{"formula": "CHfMo", "sg": "P3m1", "xc": "PET-OMat-S (machine-learned potential)", "lowest optical phonon at the zone centre (negative if imaginary) [cm⁻¹]": 135.4}
{"formula": "As₂Ga₃Sb", "sg": "Imm2", "case": "iron replacing gallium (next to 2 As and 2 Sb), doped with 6.67% iron", "xc": "PBEsol", "remark": "doubtful: the moment doesn't fit the electron count, so bands are partly filled on this k-mesh", "net spin moment of the cell [μB]": 3.1, "largest spin moment on one atom [μB]": 2.468}
{"formula": "Ge2CO2", "sg": "I-4m2", "case": "neutral Ge vacancy, 25-atom cell", "xc": "LDA", "net spin moment of the cell [μB]": 2, "largest spin moment on one atom [μB]": 0.521}
{"formula": "S₄SeTa₂", "sg": "C2/m", "xc": "vdW-DF-cx", "volume [Å³/atom]": 19.8}
{"formula": "CoCs₂F₆Na", "sg": "R3̄m", "xc": "r2SCAN", "volume [Å³/atom]": 16.9}
{"formula": "ordered ZnS₀.₈Se₀.₂", "sg": "Imm2", "case": "(100) surface, d_slab = 3.8 Å", "xc": "PBE0@PBE", "ionization energy [eV]": 7.25}
{"formula": "B1 CaSe", "case": "(110) surface, d_slab = 8.3 Å", "xc": "LDA", "electron affinity [eV]": 2.67, "experiment": "CaSe (Fm-3m): electron affinity 2.32 eV (temperature dependence of conductivity and thermionic emission)"}
{"formula": "Au₃Cd", "sg": "Pm3̄m", "case": "(111) surface, d_slab = 9.7 Å", "xc": "PET-MAD-S 1.6 (machine-learned potential)", "surface energy [J/m2]": 0.77}
{"formula": "demicheleite-(Cl) (BiSCl)", "sg": "Pnma", "case": "neutral S-on-Cl antisite, 24-atom cell", "xc": "PBE+D3(BJ)", "mean outward shift of the defect site's first shell of neighbours [Å]": -0.036, "largest shift of a host atom [Å]": 0.066}
{"formula": "Br₂KPTi", "sg": "P6̄m2", "xc": "PBEsol", "lattice constant a [Å]": 4.163, "lattice constant c [Å]": 9.223, "density [g/cm³]": 3.333, "mean distance to the nearest neighbour [Å]": 2.621, "mean distance from K to its 6 nearest neighbours [Å]": 3.151}
{"formula": "Mg₅O₆Zn", "sg": "Amm2", "case": "gold replacing magnesium (site 3 of 5), site fraction 1/20", "xc": "PBEsol", "calculated widest gap near the Fermi level [eV]": 0.752, "calculated gap between filled and empty levels [eV]": 0.359}
{"formula": "BInPSb", "sg": "R3m", "case": "neutral vacant phosphorus site, pure-element reservoirs, 28-atom supercell", "xc": "r2SCAN", "defect formation energy [eV]": 1.91}